Simulation summary

tetragonal Hf<sub>3</sub>VO<sub>8</sub> in P-4m2 / HSE06 / calculated band gap: 1.44 eV
tetragonal SrMoPO<sub>2</sub> in P4/mmm, external pressure of 4 GPa / revTPSS / density of states within about 0.2 eV of the Fermi level: 0.315 states/eV per atom
monoclinic Cd<sub>3</sub>HgSe<sub>4</sub> in Pm / LDA / volume: 27.7 Å³ per atom
PuPt2Si2 in P4/nmm, +1.5% biaxial strain in the (001) plane / PBEsol (remark: not the ground state) / lattice constant a: 4.242 Å / lattice constant c: 9.614 Å / density: 13.26 g/cm³ / mean distance to the nearest neighbour: 2.559 Å / shortest distance from Pu to its first shell of neighbours: 3.158 Å / longest distance from Pu to its first shell of neighbours: 3.253 Å
In2Al3P5 in R3m, +1.5% biaxial strain in the (10-10) plane / SevenNet-l3i5+D3(BJ) (machine-learned potential) / volume: 22.5 Å³ per atom
cubic LiYCu<sub>4</sub> in F-43m / PBEsol / Poisson's ratio (Hill average): 0.356 / longitudinal speed of sound in a polycrystal: 4.552 km/s / transverse speed of sound in a polycrystal: 2.152 km/s / elastic Debye temperature: 295.0 K
trigonal HgMg<sub>7</sub>S<sub>6</sub>Se<sub>2</sub> in P3m1 / r²SCAN / formation energy: -1.42 eV per atom
tetragonal ZrPd<sub>6</sub>Bi in P4/mmm / PBEsol / volume: 16.2 Å³ per atom
α-Mg<sub>2</sub>C<sub>3</sub>, +1% (001) biaxial strain / HSE06 / lattice constant a: 5.318 Å / lattice constant b: 6.459 Å / lattice constant c: 3.688 Å / density: 2.219 g/cm³ / mean distance to the nearest neighbour: 1.675 Å / shortest distance from Mg to its first shell of neighbours: 2.205 Å; vs experimental value: Mg2C3 (Pnnm): a = 5.279 Å (powder X-ray diffraction, on the paper's own axes); unstrained Mg2C3 (Pnnm): density 2.21 g/cm³ (X-ray density)
tetragonal Tl<sub>8</sub>Al in I4/mmm, lattice fixed to that of In<sub>8</sub>Al / r²SCAN / bulk modulus: 63 GPa
marcasite FeS2 in Pnnm / r2SCAN+rVV10 / calculated band gap: 1.30 eV
orthorhombic NaIn<sub>2</sub>Br<sub>3</sub> in Immm / GAM (remark: without LO-TO splitting) / highest zone-center phonon: 122 cm⁻¹
trigonal W<sub>2</sub>Zr<sub>2</sub>Se<sub>3</sub>Te<sub>5</sub> in P3m1 / rev-vdW-DF2 / formation energy: -0.54 eV per atom
rhombohedral MnAl<sub>2</sub>TiO<sub>6</sub> in R3, +1% (0001) biaxial strain / SevenNet-l3i5 (machine-learned potential) (remark: not the ground state) / energy relative to the unstrained cell: 2.577 meV/atom / mean in-plane stress, positive in tension: 4.154 GPa
monoclinic Au<sub>8</sub>Zn<sub>2</sub>Al in C2/m / PBEsol / volume: 16.2 Å³ per atom
tetragonal YbMn<sub>2</sub>Ge<sub>2</sub> in I4/mmm, +0.8% (001) biaxial strain / PBEsol (remark: not the ground state; 4f moments left out) / density of states within about 0.2 eV of the Fermi level: 0.605 states/eV per atom / spin polarisation near the Fermi level: -26.96 % / largest spin moment on one atom: 2.111 μB / energy relative to the unstrained cell: 0.889 meV/atom / mean in-plane stress, positive in tension: 1.299 GPa; vs experimental value: unstrained YbMn2Ge2 (I4/mmm): ordered moment 3.03 μB (powder, for Mn, 10 K, neutron diffraction)